At the DFT (PBEsol) level, PtCo3Si4 (space group Amm2) (+3.38% shear strain between [100] and [001]) shows an average distance from each atom to its closest neighbor of 2.330 Å, a shortest bond length from Si to its first coordination sphere of 2.296 Å and a distance from Si to its farthest first-shell neighbor of 2.840 Å.
At the DFT (PBEsol) level, Au₃Ag (space group Pm-3m) (in the Au₃Zn lattice) shows an average distance from each atom to its closest neighbor of 2.844 Å and a mean distance between the silver site and the 12 closest atoms of 2.844 Å.
According to DFT (PBEsol), Pd4Cu5Sn3 (space group P3m1) (on the lattice of Ni4Cu5Sn3) has an average distance from each atom to its closest neighbor of 2.546 Å and an average distance from the Pd site to the atoms in its nearest-neighbour shell of 2.639 Å.
At the DFT (PBEsol) level, Co3Ni3Cu2 (space group Pmm2) (+2% biaxial strain in the (100) plane, other dimensions held) shows an average distance from each atom to its closest neighbor of 2.437 Å, a shortest bond length from Cu to its first coordination sphere of 2.437 Å and a distance from Cu to its farthest first-shell neighbor of 2.569 Å.
According to DFT (PBE), Ga₃AlO₆ (space group R3) (+4.5% biaxial (0001) strain at constant perpendicular cell length) has an average distance from each atom to its closest neighbor of 1.994 Å, a shortest bond length from Al to its first coordination sphere of 1.966 Å and a distance from Al to its farthest first-shell neighbor of 2.038 Å.
According to DFT (r2SCAN), Pd₆Ge₂Si (space group P-6) (+1.5% biaxial (0001) strain at constant perpendicular cell length) has an average distance from each atom to its closest neighbor of 2.495 Å, a shortest bond length from Pd to its first coordination sphere of 2.439 Å and a distance from Pd to its farthest first-shell neighbor of 3.031 Å.
According to DFT (PBE), spinel cobaltosic oxide (-4.5% biaxial (001) strain at constant perpendicular cell length) has an average distance from each atom to its closest neighbor of 1.861 Å, a shortest bond length from Co to its first coordination sphere of 1.856 Å and a distance from Co to its farthest first-shell neighbor of 1.892 Å.
At the DFT (PBE) level, Pb2SSe (space group R-3m) (+2.4% biaxial strain in the (10-10) plane, other dimensions held) shows an average distance from each atom to its closest neighbor of 3.061 Å, a shortest bond length from Se to its first coordination sphere of 3.126 Å and a distance from Se to its farthest first-shell neighbor of 3.155 Å.
According to DFT (r2SCAN), BaHfO₂S (space group P4/mmm) (in the PbHfO₂S lattice) has an average distance from each atom to its closest neighbor of 2.324 Å and a mean distance between the barium site and the 12 closest atoms of 3.159 Å.
At the DFT (PBEsol) level, Cd4Te3Se (space group P-43m) (+1.8% shear strain between [001] and [110]) shows an average distance from each atom to its closest neighbor of 2.718 Å, a shortest bond length from Cd to its first coordination sphere of 2.669 Å and a distance from Cd to its farthest first-shell neighbor of 2.807 Å.
At the DFT (PBE) level, AlB2-type TiB2 (space group P6/mmm) (+3.38% shear strain between [0001] and [1-100]) shows an average distance from each atom to its closest neighbor of 1.947 Å, a shortest bond length from Ti to its first coordination sphere of 2.340 Å and a distance from Ti to its farthest first-shell neighbor of 2.420 Å.
According to DFT (PBE), HfTi₂N₃ (space group Immm) (+2.4% axial strain along [100] at fixed cross-section) has an average distance from each atom to its closest neighbor of 2.168 Å, a shortest bond length from Ti to its first coordination sphere of 2.162 Å and a distance from Ti to its farthest first-shell neighbor of 2.242 Å.
At the DFT (PBEsol) level, InGaSb₂ (space group Cm) (+2.4% biaxial (100) strain at constant perpendicular cell length) shows an average distance from each atom to its closest neighbor of 2.732 Å, a shortest bond length from In to its first coordination sphere of 2.825 Å and a distance from In to its farthest first-shell neighbor of 2.870 Å.
At the DFT (PBE) level, Al₂AsSb (space group R3m) (sheared by +2.25% between the [1-100] and [0001] axes) shows an average distance from each atom to its closest neighbor of 2.540 Å, a shortest bond length from Sb to its first coordination sphere of 2.633 Å and a distance from Sb to its farthest first-shell neighbor of 2.689 Å.
At the DFT (PBE) level, AlPb₂NbO₆ (space group I4mm) (Amm2-ordered, unlike-pair fraction 100%) (remark: doubtful) shows an average distance from each atom to its closest neighbor of 2.112 Å.
At the DFT (PBEsol) level, TiOSe (space group F-43m) (in the ZrOSe lattice) shows an average distance from each atom to its closest neighbor of 2.567 Å and a mean distance between the titanium site and the 8 closest atoms of 2.567 Å.
According to DFT (PBEsol), hcp metallic silver (+3% biaxial (0001) strain at constant perpendicular cell length) has an average distance from each atom to its closest neighbor of 2.896 Å, a shortest bond length from Ag to its first coordination sphere of 2.896 Å and a distance from Ag to its farthest first-shell neighbor of 2.957 Å.
According to DFT (PBEsol), scandium orthoniobate (space group P-4m2) (in the YNbO₄ lattice) has an average distance from each atom to its closest neighbor of 2.022 Å and a mean distance between the scandium site and the 4 closest atoms of 2.068 Å.
According to DFT (PBE), LaNi₂P₂ (space group I4/mmm) (in the LaNi₂Ge₂ lattice) has an average distance from each atom to its closest neighbor of 2.539 Å and a mean distance between the phosphorus site and the 5 closest atoms of 2.456 Å.
According to DFT (PBE), alpha-gallium(III) phosphate (-1.5% axial strain along [11-20] at fixed cross-section) has an average distance from each atom to its closest neighbor of 1.595 Å, a shortest bond length from O to its first coordination sphere of 1.546 Å and a distance from O to its farthest first-shell neighbor of 1.547 Å.
At the DFT (PBE) level, kesterite Cu2ZnSnSe4 (space group I-4) (-2.25% uniaxial strain along [001], other dimensions held) shows an average distance from each atom to its closest neighbor of 2.450 Å, a shortest bond length from Sn to its first coordination sphere of 2.605 Å and a distance from Sn to its farthest first-shell neighbor of 2.605 Å.
According to DFT (PBEsol), a two-dimensional structure of MoReSe₄ has an average distance from each atom to its closest neighbor of 2.504 Å, a separation of the outermost nuclei along the surface normal of 3.586 Å, a lattice parameter along the a axis of 3.192 Å, a unit cell dimension b of 5.680 Å and a mean distance between the selenium site and the 3 closest atoms of 2.525 Å.
In experiments on SrNbO3 (Pm-3m), a = 4.02 Å (cubic perovskite). At the DFT (PBEsol) level, cubic perovskite SrNbO₃ shows an average distance from each atom to its closest neighbor of 2.176 Å, a lattice parameter along the a axis of 4.019 Å and a mean distance between the niobium site and the 6 closest atoms of 2.009 Å.
According to DFT (PBEsol), PtPdSi₂ (space group Pmc2₁) (+3% biaxial (001) strain at constant perpendicular cell length) has an average distance from each atom to its closest neighbor of 2.444 Å, a shortest bond length from Pt to its first coordination sphere of 2.428 Å and a distance from Pt to its farthest first-shell neighbor of 3.010 Å.